a learned potential, harmonic, on a structure that the potential relaxed and DFT didn't gives monoclinic sodium lithium beryllium fluoride (NaLi$_7$Be$_4$F$_{16}$) (P2/m) (element: Li) a frequency of the softest zone-centre optic mode with a machine-learning interatomic potential (negative when imaginary) of 78 cm^-1, a highest zone-centre mode wavenumber from an ML force field neglecting LO/TO splitting of 944 cm^-1, a lowest vibrational wavenumber among modes that double the unit cell (machine-learned force field, negative when imaginary) of 56 cm^-1, a largest imaginary phonon frequency from a machine-learning potential (given as negative, 0 if none) of 0 cm^-1, a highest phonon frequency from a machine-learned interatomic potential of 985 cm^-1 and an average vibrational frequency calculated with a machine-learned force field of 381 cm^-1.
a learned potential, harmonic, on a structure that the potential relaxed and DFT didn't predicts that tetragonal Sc$_5$As$_4$Se (I4/m) has a frequency of the softest zone-centre optic mode with a machine-learning interatomic potential (negative when imaginary) of 108 cm^-1, a highest zone-centre mode wavenumber from an ML force field neglecting LO/TO splitting of 260 cm^-1, a lowest vibrational wavenumber among modes that double the unit cell (machine-learned force field, negative when imaginary) of 74 cm^-1, a largest imaginary phonon frequency from a machine-learning potential (given as negative, 0 if none) of 0 cm^-1, a highest phonon frequency from a machine-learned interatomic potential of 283 cm^-1 and an average vibrational frequency calculated with a machine-learned force field of 188 cm^-1.
a learned potential, harmonic, on a structure that the potential relaxed and DFT didn't predicts that PdS (P63/mmc) has a frequency of the softest zone-centre optic mode with a machine-learning interatomic potential (negative when imaginary) of 103 cm^-1, a highest zone-centre mode wavenumber from an ML force field neglecting LO/TO splitting of 238 cm^-1, a lowest vibrational wavenumber among modes that double the unit cell (machine-learned force field, negative when imaginary) of 48 cm^-1, a largest imaginary phonon frequency from a machine-learning potential (given as negative, 0 if none) of -35 cm^-1 and a highest phonon frequency from a machine-learned interatomic potential of 293 cm^-1. As measured, PdS (tetragonal PdS, P42/m) has a highest zone-centre phonon of 400.1 cm⁻¹ (ceramic, 10 K, Raman scattering).
a learned potential, harmonic, on a structure that the potential relaxed and DFT didn't gives triclinic BaTiBO$_4$F (P1) a frequency of the softest zone-centre optic mode with a machine-learning interatomic potential (negative when imaginary) of 106 cm^-1, a highest zone-centre mode wavenumber from an ML force field neglecting LO/TO splitting of 1262 cm^-1, a lowest vibrational wavenumber among modes that double the unit cell (machine-learned force field, negative when imaginary) of 30 cm^-1, a largest imaginary phonon frequency from a machine-learning potential (given as negative, 0 if none) of 0 cm^-1, a highest phonon frequency from a machine-learned interatomic potential of 1430 cm^-1 and an average vibrational frequency calculated with a machine-learned force field of 443 cm^-1.
a learned potential, harmonic, on a structure that the potential relaxed and DFT didn't predicts that La4Ni2HfTiO12 (P-1) has a frequency of the softest zone-centre optic mode with a machine-learning interatomic potential (negative when imaginary) of -159 cm^-1, a highest zone-centre mode wavenumber from an ML force field neglecting LO/TO splitting of 798 cm^-1, a lowest vibrational wavenumber among modes that double the unit cell (machine-learned force field, negative when imaginary) of -159 cm^-1, a largest imaginary phonon frequency from a machine-learning potential (given as negative, 0 if none) of -159 cm^-1 and a highest phonon frequency from a machine-learned interatomic potential of 800 cm^-1.
a learned potential, harmonic, on a structure that the potential relaxed and DFT didn't predicts that orthorhombic sodium tungsten oxide (Na$_2$W$_2$O$_7$) (Ima2) has a frequency of the softest zone-centre optic mode with a machine-learning interatomic potential (negative when imaginary) of 62 cm^-1, a highest zone-centre mode wavenumber from an ML force field neglecting LO/TO splitting of 1008 cm^-1, a lowest vibrational wavenumber among modes that double the unit cell (machine-learned force field, negative when imaginary) of 26 cm^-1, a largest imaginary phonon frequency from a machine-learning potential (given as negative, 0 if none) of 0 cm^-1, a highest phonon frequency from a machine-learned interatomic potential of 1011 cm^-1 and an average vibrational frequency calculated with a machine-learned force field of 359 cm^-1.
a learned potential, harmonic, on a structure that the potential relaxed and DFT didn't predicts that NbNOF6 (P1) has a frequency of the softest zone-centre optic mode with a machine-learning interatomic potential (negative when imaginary) of 66 cm^-1, a highest zone-centre mode wavenumber from an ML force field neglecting LO/TO splitting of 2412 cm^-1, a lowest vibrational wavenumber among modes that double the unit cell (machine-learned force field, negative when imaginary) of -28 cm^-1, a largest imaginary phonon frequency from a machine-learning potential (given as negative, 0 if none) of -28 cm^-1 and a highest phonon frequency from a machine-learned interatomic potential of 2414 cm^-1.
a learned potential, harmonic, on a structure that the potential relaxed and DFT didn't predicts that monoclinic strontium mercury silicide (Sr$_4$HgSi) (P2$_1$/m) has a frequency of the softest zone-centre optic mode with a machine-learning interatomic potential (negative when imaginary) of 40 cm^-1, a highest zone-centre mode wavenumber from an ML force field neglecting LO/TO splitting of 201 cm^-1, a lowest vibrational wavenumber among modes that double the unit cell (machine-learned force field, negative when imaginary) of 22 cm^-1, a largest imaginary phonon frequency from a machine-learning potential (given as negative, 0 if none) of 0 cm^-1, a highest phonon frequency from a machine-learned interatomic potential of 205 cm^-1 and an average vibrational frequency calculated with a machine-learned force field of 98 cm^-1.
a learned potential, harmonic, on a structure that the potential relaxed and DFT didn't predicts that Cr4Be3Ge (Im-3m) has a frequency of the softest zone-centre optic mode with a machine-learning interatomic potential (negative when imaginary) of -99 cm^-1, a highest zone-centre mode wavenumber from an ML force field neglecting LO/TO splitting of 460 cm^-1, a lowest vibrational wavenumber among modes that double the unit cell (machine-learned force field, negative when imaginary) of -89 cm^-1, a largest imaginary phonon frequency from a machine-learning potential (given as negative, 0 if none) of -99 cm^-1 and a highest phonon frequency from a machine-learned interatomic potential of 460 cm^-1.
a learned potential, harmonic, on a structure that the potential relaxed and DFT didn't predicts that SbNOF6 (P1) has a frequency of the softest zone-centre optic mode with a machine-learning interatomic potential (negative when imaginary) of 63 cm^-1, a highest zone-centre mode wavenumber from an ML force field neglecting LO/TO splitting of 2417 cm^-1, a lowest vibrational wavenumber among modes that double the unit cell (machine-learned force field, negative when imaginary) of -20 cm^-1, a largest imaginary phonon frequency from a machine-learning potential (given as negative, 0 if none) of -20 cm^-1 and a highest phonon frequency from a machine-learned interatomic potential of 2419 cm^-1.
a learned potential, harmonic, on a structure that the potential relaxed and DFT didn't gives orthorhombic molybdenum cobalt silicide (Mo$_4$Co$_2$Si$_5$) (Ibam) a frequency of the softest zone-centre optic mode with a machine-learning interatomic potential (negative when imaginary) of -88 cm^-1, a highest zone-centre mode wavenumber from an ML force field neglecting LO/TO splitting of 502 cm^-1, a lowest vibrational wavenumber among modes that double the unit cell (machine-learned force field, negative when imaginary) of -87 cm^-1, a largest imaginary phonon frequency from a machine-learning potential (given as negative, 0 if none) of -88 cm^-1 and a highest phonon frequency from a machine-learned interatomic potential of 505 cm^-1.
a learned potential, harmonic, on a structure that the potential relaxed and DFT didn't predicts that cubic lithium calcium nickel hydride (LiCa$_3$Ni$_4$H$_{12}$) (Im$\bar{3}$m) (element: Li) has a frequency of the softest zone-centre optic mode with a machine-learning interatomic potential (negative when imaginary) of 140 cm^-1, a highest zone-centre mode wavenumber from an ML force field neglecting LO/TO splitting of 1328 cm^-1, a lowest vibrational wavenumber among modes that double the unit cell (machine-learned force field, negative when imaginary) of 112 cm^-1, a largest imaginary phonon frequency from a machine-learning potential (given as negative, 0 if none) of 0 cm^-1, a highest phonon frequency from a machine-learned interatomic potential of 1418 cm^-1 and an average vibrational frequency calculated with a machine-learned force field of 672 cm^-1.